First-principles data

| Formula | Space group | Theory | Volume [Å³/atom] | experiment |
|---|---|---|---|---|
| Ce1 In3 | Pm-3m | optB88-vdW | 26.2 | volume 25.80 Å³/atom (diffraction) |